Calculated properties

Within PW91, a (010)-oriented surface of CaP₄SrZn₄ in C2/m (film 4.0 angstroms in thickness) is found to have an ionization potential of 4.08 eV.

Within HSE06, In substituting for Sn (next to 2 S and 4 Se) in a sheet of Sn2GeSSe5 (16.7% In) is found to have a maximum atom-resolved spin moment of 0.286 μ_B.

A (100)-oriented surface of CaGe₂Ni₂ in I4/mmm (film 4.0 angstroms in thickness) was studied in PBEsol, where its mean nearest-neighbor separation equals 2.396 Å, its slab thickness d between the centres of the outermost atoms equals 2.563 Å and its minimum atomic pair distance r_min equals 2.310 Å.

Within SevenNet-0 (machine-learned potential), A15 Ta3Au in Pm-3n is found to have a longitudinal wave speed cL in a polycrystal of 3.884 km/s, a transverse acoustic velocity vT in polycrystalline form of 1.549 km/s and a ΘD (elastic) of 199.0 K.

Within PBEsol, Cu₂HfP₂ in P3̄m1 is found to have a D(E) averaged from about 0.2 eV below to about 0.2 eV above EF of 0.129 states/eV per atom.

MgO₄SnZn in Pmc2₁ was studied in PBE+D3(BJ), where its hole effective mass mh* harmonically averaged over directions equals 1.942 m_0.

A (100)-oriented surface of O₄SiZr in I4̄m2 (film 7.4 angstroms in thickness) was studied in RPBE, where its ionization potential equals 5.62 eV.

Within LDA, perovskite LaLuO₃ is found to have a calculated band-gap energy of 4.48 eV. In the lab, LaLuO3 (Pnma) shows an optical gap of 5.6 eV (at an unstated temperature, on a single crystal).